First-principles data

MgIn2SnO6 [R3, #146], uniaxially strained by -0.5% along [1-100] by GGA-PBEsol => calculated minimum direct band gap 1.861 eV
ordered Al0.25Ga0.75N [P-43m, #215] by r2SCAN meta-GGA => ρ 5.427 g cm⁻³, mean NN distance 1.914 Å, a 4.472 Å, avg. distance from Ga to its 4 NNs 1.951 Å, avg. distance from Al to its 4 NNs 1.892 Å
Cs2SrPb2Se4 [C2/m, #12], (001) plane strained biaxially by -1% by r2SCAN+rVV10 => V/N 35 A^3/atom
MgBiSbF12 [P1, #1], under biaxial strain of +3% in the (001) plane, other dimensions fixed by HSE06+D3(BJ) => calculated minimum direct band gap 5.265 eV, strain energy 4.408 meV per atom, mean in-plane stress σ∥ (positive = tensile) 1.585 GPa
ordered Sc0.25Al0.75N [Pm, #6], (100) plane strained biaxially by +3% by DD-RSH-CAM => calculated minimum direct band gap 4.815 eV
ZnSn3 [I4/mmm, #139] by GGA-PBEsol (remark: doubtful) => electronic density of states near the Fermi level (within about 0.2 eV) 0.468 states/eV per atom, Fermi velocity averaged over the Fermi surface 11.69 10⁵ m/s
HfSn3S3Se5 [P3m1, #156] by rev-vdW-DF2 => electron band mass 0.53 m0
CsCl-type RuSi, shear strain of +3.38% between the [110] and [001] directions by r2SCAN meta-GGA => electronic density of states near the Fermi level (within about 0.2 eV) 0.097 states/eV per atom, strain energy 3.870 meV per atom, shear stress σs 3.050 GPa
Ni2ZnSb [Fm-3m, #225] by BEEF-vdW => E_f -0.1 eV atom⁻¹
In3Ga3AlAs7 [R3m, #160] by HISS => calculated minimum direct band gap 0.969 eV
ScZr3 [Pmm2, #25] by r2SCAN meta-GGA => E_f 0.0 eV atom⁻¹
MnCo2Sn [Fm-3m] by PET-OMat-S (machine-learned potential) (remark: without LO-TO splitting) => highest Γ-point phonon frequency 241 cm⁻¹
NaCaLuH6 [P-6], -1.5% biaxial strain in the (0001) plane by r2SCAN+SOC => strain energy 1.837 meV per atom, mean in-plane stress σ∥ (positive = tensile) -1.868 GPa
SrZn2AlGe [Fmm2, #42] by r2SCAN meta-GGA => V/N 20 A^3/atom
Ca3Ag2Zn [P2/m, #10] by r2SCAN+D3(BJ) => electronic density of states near the Fermi level (within about 0.4 eV) 0.663 states/eV per atom
NiSn [P63/mmc, #194], uniaxially strained by -1.5% along [0001] by DFT-LDA => electronic density of states near the Fermi level (within about 0.2 eV) 0.488 states/eV per atom, Fermi velocity averaged over the Fermi surface 7.454 10⁵ m/s, strain energy 1.744 meV per atom, uniaxial stress (tension positive) -2.296 GPa
Mg2CdZnSe4 [R3m] by GGA-PBEsol => V/N 26 A^3/atom
Ca2Ga2O5 [Fmmm, #69] by HSE06 hybrid DFT => calculated energy gap 4.1 eV
delafossite CuInO2 [R-3m, #166], shear strain of +2.4% between the [0001] and [1-100] directions by r2SCAN meta-GGA => strain energy 0.462 meV per atom, shear stress σs 0.451 GPa
Hg4Se3Te [R3m], +2.4% biaxial strain in the (11-20) plane by Stillinger-Weber (force field) => strain energy 7.510 meV per atom, mean in-plane stress σ∥ (positive = tensile) 1.671 GPa
VCrW [Fmm2, #42] by GGA-PBEsol => V/N 13 A^3/atom
wurtzite GaN [P63mc] by GGA-PBEsol => V/N 11 A^3/atom; vs expt.: volume = 11.52 Å³/atom (diffraction)
LiAg2In3O6 [C2/m, #12] by AM05 => electron band mass 0.38 m0
ZnHgSe2 [Cm] by GGA-PBEsol => E_f -0.4 eV atom⁻¹